Computed values

HSE06 run on HfCuGe (P63mc), on the lattice of HfCuSn finished: calculated electronic band gap = 0.0 eV
HSE06 run on LaPd4Cu (Cmmm) finished: calculated electronic band gap = 0.0 eV
SCAN run on HfZrNiSi3 (Amm2) finished: calculated electronic band gap = 0.0 eV
HSE06 run on ordered Mg0.25Zn0.75S0.25Te0.75 (Amm2) finished: calculated electronic band gap = 1.4 eV
HSE06 run on NbCo4Ag (F-43m) finished: calculated electronic band gap = 0.0 eV
HSE06 run on B3 BeTe, -1.2% (110) biaxial strain finished: calculated electronic band gap = 2.5 eV; vs experimental value: unstrained BeTe (zinc blende, F-43m): band gap 2.8 eV (300 K, indirect, optical reflection)
optPBE-vdW run on CaZrTeO6 (P312) finished: calculated electronic band gap = 2.5 eV
PBEsol run on TaSi2C3 (P3m1), on the lattice of TiSi2C3 finished: calculated electronic band gap = 0.0 eV
HSE06 run on InAl3SbAs3 (Pm) finished: calculated electronic band gap = 1.4 eV
PBEsol run on Si7C (Amm2), -3% (010) biaxial strain finished: calculated electronic band gap = 0.0 eV
LDA run on BaSrCu4 (Immm) finished: calculated electronic band gap = 0.0 eV
N12 run on MgZnSi2Sb2P2 (C2) finished: calculated electronic band gap = 0.5 eV
EV93 run on ordered Ga0.25Al0.75N (R-3m) finished: calculated electronic band gap = 3.5 eV; vs experimental value: Ga0.25Al0.75N (alloy, wurtzite, P63mc): band gap 5.25 eV (film, 300 K, deep-UV photoluminescence)
HSE06 run on SrLi2SiTe4 (I-42m), +1.6% (001) biaxial strain finished: calculated electronic band gap = 1.3 eV
v2-sregTM run on KTaO3 (Pm-3m), +1% uniaxial strain along [111] finished: calculated electronic band gap = 2.3 eV; vs experimental value: unstrained KTaO3 (Pm-3m): band gap 3.5 eV (powder, diffuse reflectance)
HSE06 run on LaNiGe (I41md), fixed LaIrGe cell finished: calculated electronic band gap = 0.0 eV
HSE06 run on ordered MoSi0.5Ge0.5 (Amm2) finished: calculated electronic band gap = 0.0 eV
HSE06+D3(BJ) run on PtTiNb2S8 (P3m1), +1.2% (0001) biaxial strain finished: calculated electronic band gap = 0.0 eV
AK13 run on CdSiF6 (Fm-3m), under an applied pressure of 16 GPa finished: calculated electronic band gap = 8.8 eV
PBEsol+DMFT run on MgZrRhIn (F-43m) finished: calculated electronic band gap = 0.0 eV
HISS run on La2SbSe (C2/m) finished: calculated electronic band gap = 0.0 eV
AM05 run on ordered ZnAl1.5In0.5O4 (R-3m) finished: calculated electronic band gap = 2.8 eV
HSE06 run on ordered Ga0.5Al0.5BP2 (Cm) finished: calculated electronic band gap = 1.4 eV
ωB97X run on Pt2GeO6 (C2/m) finished: calculated electronic band gap = 8.4 eV